Simulation summary

PET-OMat-S (machine-learned potential) run on hcp Cu, (11-20) biaxial strain, ε = -2.4% (remark: without LO-TO splitting) finished: highest optical phonon frequency at Γ = 266 1/cm
PBE+D3(BJ) run on 4Hc-TaSe2 finished: E_form = -0.81 eV/atom
PBE run on B3 AlP (remark: without LO-TO splitting) finished: highest optical phonon frequency at Γ = 427 1/cm; vs expt.: zone-centre TO phonon 54.3 meV
LDA run on VNb2TaO8 [P2/m], -1.5% biaxial strain in the (100) plane finished: calculated bandgap energy = 0.00 eV
HSE06 run on MgZn3Se4 [P3m1] finished: calculated bandgap energy = 2.46 eV
PBEsol run on TaW3C2 [#194] finished: mean atomic volume = 12.7 Å^3/atom
PBE run on CaWO4 [#88], (001) biaxial strain, ε = -1% finished: calculated bandgap energy = 4.02 eV
PBE run on LiMgC12 [#191] finished: elastic stiffness c33 = 88.91 GPa, elastic stiffness c44 = 15.77 GPa, Poisson's ratio ν_H in the Hill approximation = 0.215
r²SCAN run on HgZn5STe5 [#156] finished: G_H = 21.76 GPa, E_VRH = 56.99 GPa, elastic stiffness c11 = 77.68 GPa, elastic stiffness c12 = 37.05 GPa, elastic stiffness c13 = 29.52 GPa
MACE-MPA-0 (machine-learned potential) run on matlockite-type PbFBr finished: mean atomic volume = 23.9 Å^3/atom; vs expt.: volume 22.10 Å³/atom (diffraction)
PBEsol run on TiMoN2 [#187], uniaxially strained by -1.2% along [1-100] finished: density of states within about 0.2 eV of the Fermi energy = 0.580 states/eV per atom, mean carrier speed at the Fermi energy = 2.538 10⁵ m/s
PBEsol run on Ga2PSb [P-4m2], +3% biaxial strain in the (001) plane, other dimensions held finished: average nearest-neighbor distance ⟨d_NN⟩ = 2.512 Å, smallest first-neighbour distance of gallium = 2.470 Å, longest Ga bond length in the first coordination shell = 2.638 Å
PBE run on HfZr2GeO8 [P-4m2], at 2.5 GPa finished: volume change = -1.576 %
revTPSS run on Ta2W2Se7Te [#1] (remark: doubtful: it includes the strain energy of another functional's geometry) finished: E_form = -0.62 eV/atom
HSE06@PBE run on Cd3F2Br4 [#139] finished: calculated bandgap energy = 2.99 eV
PBE run on KCaCO3F [P-6m2], +2% biaxial strain in the (0001) plane, other dimensions held (remark: doubtful) finished: hole effective mass m_h* harmonically averaged over directions = 1.723 m_0
PET-OMat-S (machine-learned potential) run on CdMnS2 [#160] (remark: not the ground state) finished: mean atomic volume = 24.1 Å^3/atom
PBEsol run on LaBi3O8 [#8], (100) biaxial strain, ε = +1.5% (remark: doubtful) finished: hole effective mass m_h* harmonically averaged over directions = 2.587 m_0
optB88-vdW run on InGa3Se2S2 [#156] finished: conduction-band effective mass = 0.11 m_0
LDA run on ScInAlN3 [#156], (10-10) biaxial strain, ε = -1.5% (remark: doubtful) finished: strain energy = 7.294 meV per atom
LDA run on CuGaBr4 [C2/m], -0.5% uniaxial strain along [010] finished: mean atomic volume = 22.5 Å^3/atom
PBE+D2 run on Ca2H2ClBr [#99] finished: calculated min. direct gap = 3.963 eV
PBE run on WReO6, free-standing 2D crystal (remark: without LO-TO splitting) finished: highest optical phonon frequency at Γ = 1036 1/cm
MACE-MPA-0 (machine-learned potential) run on HfTiSnSiO8 [Pmmm] finished: G_H = 102.0 GPa, E_VRH = 263.5 GPa, Poisson's ratio ν_H in the Hill approximation = 0.292, isotropic aggregate V_P = 7.458 km/s, shear sound speed (polycrystalline) = 4.045 km/s, elastic-constant Debye temperature T_D = 602.0 K